Calculated properties

## La₂NTeF in C2/m
GGA-PBEsol results
volume per atom: 22.7 Å^3/atom

## Nb5MoC3N3 in P3m1
PET-OMat-S (machine-learned potential) results
formation enthalpy: -0.64 eV atom⁻¹

## Sc₂MnAg in P4/mmm
GGA-PBEsol results
formation enthalpy: -0.13 eV atom⁻¹

## Co₆HfGe₄ in P6̄m2
GGA-PBEsol results
formation enthalpy: -0.38 eV atom⁻¹

## ZrTi₂C₃ in Immm
DFT-LDA results
calculated band-gap energy: 0.00 eV

## Ag4Zn2TiGeSe8 in C2
r2SCAN meta-GGA results
volume per atom: 24.9 Å^3/atom

## Mn₃Cr₅ in Im3̄m
PET-OMat-S (machine-learned potential) results
Hill shear modulus: 98.75 GPa
polycrystalline Young's modulus (Hill): 252.7 GPa
elastic stiffness constant C11: 336.5 GPa
elastic stiffness constant C12: 117.9 GPa
elastic stiffness constant C44: 92.29 GPa
Hill-averaged Poisson ratio: 0.279

## HfTa₂C in Amm2
r2SCAN meta-GGA results
average DOS within approximately ±0.4 eV of the Fermi level: 0.413 states/eV per atom
energy difference ΔE with respect to the Cmmm arrangement having 67% dissimilar-atom pairs: 141.6 meV per atom

## ZrSnS₂Se₂, freestanding sheet, both in-plane lattice constants changed by -1%
r2SCAN meta-GGA results
ΔE vs. the undeformed cell: 2.322 meV per atom
average in-plane stress (tensile positive): -0.857 N/m

## K₃SbO₄ in Imm2
r2SCAN meta-GGA results
mh* (harmonic average over directions): 3.118 m0

## Pb₆SSe₄Te in P3m1, +2.4% biaxial strain in (0001), no Poisson relaxation
GGA-PBEsol results
remark: doubtful: the gap is so narrow that the bands may be inverted
average electron effective mass: 0.13 m0

## Ta₃SnC in Cmcm
r2SCAN meta-GGA results
volume per atom: 16.1 Å^3/atom

## BaIrRhO₆ in P312, 2 GPa
r2SCAN meta-GGA results
dilatation ΔV/V: -2.322 %

## MoCu₃Co₂ in P6̄m2, lattice parameters set to MoRu₃Co₂ values
DFT-LDA results
net magnetic moment μ: 0.56 Bohr magnetons per atom

## Fe₅Pt₄Ni in P4/mmm
DFT-LDA results
net magnetic moment μ: 1.59 Bohr magnetons per atom

## LaAg₂AlPb in I4mm, I4mm ordering, 50% unlike pairs
GGA-PBEsol results
volume per atom: 23.0 Å^3/atom

## Co₄Si in I4/m, FM ordering
r2SCAN meta-GGA results
lattice parameter a: 5.486 Å
cell parameter along the c axis: 3.596 Å
D_calc: 8.097 g/cm^3
average nearest-neighbor distance ⟨dNN⟩: 2.432 Å

## Sr2Mn3Sb2O2 in I4/mmm, spins alternating (100) planes
HSE06 hybrid DFT results
highest spin moment of any atom: 4.479 Bohr magnetons
observed: Sr2Mn3Sb2O2 (I4/mmm): ordered moment 3.4 μB (for Mn, 4 K, neutron powder diffraction)

## tin monosulfide in Pmn2₁
MACE-MPA-0 (machine-learned potential) results
remark: doubtful: it includes the strain energy of another functional's geometry
formation enthalpy: -0.40 eV atom⁻¹
observed: SnS (Pnma): formation enthalpy -0.518 eV/atom (298 K)

## Nb3Cr in P4/mmm
HSE06 hybrid DFT results
calculated band-gap energy: 0.00 eV

## WC₂ in R3̄m, lattice parameters set to WB₂ values
GGA-PBEsol results
average DOS within approximately ±0.2 eV of the Fermi level: 0.342 states/eV per atom
⟨vF⟩: 7.413 10⁵ m/s

## Mg₂SbPO₆ in Cmcm
HSE06 hybrid DFT results
calculated minimum direct energy gap: 4.595 eV

## Ni7Ge in Pmm2
MACE-MPA-0 (machine-learned potential) results
remark: without LO-TO splitting
highest optical phonon frequency at Γ: 277 1/cm

## TaV3Ni4 in Pmm2
MS0 results
volume per atom: 12.3 Å^3/atom

## zincblende cadmium sulfide, +2% [110] uniaxial strain
PBE0 results
calculated band-gap energy: 2.57 eV
observed: unstrained CdS (zincblende, F-43m): band gap 2.4 eV (300 K, direct)

## Pb₂SnMg₂Se₅ in I4mm
r2SCAN-L results
remark: doubtful: it includes the strain energy of another functional's geometry
formation enthalpy: -0.81 eV atom⁻¹

## TaMo₂Si₃C₆ in P3m1
GGA-PBEsol results
average DOS within approximately ±0.4 eV of the Fermi level: 0.415 states/eV per atom

## Ca2SiSe4 in Cmmm
GGA-PBEsol results
lowest zone-center optical phonon frequency (negative if imaginary): 65.30 1/cm
optical reflectivity at a wavelength of 589 nm: 24.29 %
refractive index at a wavelength of 589 nm: 2.902
optical constant k at λ = 589 nm: 0.327
refractive index at a wavelength of 193 nm: 1.908
optical constant k at λ = 193 nm: 2.366

## Co₃Pd₂ in P4/mmm
r2SCAN meta-GGA results
transverse acoustic velocity vT in polycrystalline form: 2.326 km/s
θD from elastic constants: 335.0 K

## CsRbSn₂O₃ in R3̄m
r2SCANh results
calculated band-gap energy: 1.92 eV

## TaB₁₂ in Fm3̄m
HSE06 hybrid DFT results
average DOS within approximately ±0.4 eV of the Fermi level: 0.105 states/eV per atom

## Ga₄NP₂As in Cm
r2SCAN meta-GGA results
minimum first-shell distance around N: 1.976 Å
longest center-to-vertex distance in the N coordination polyhedron: 2.137 Å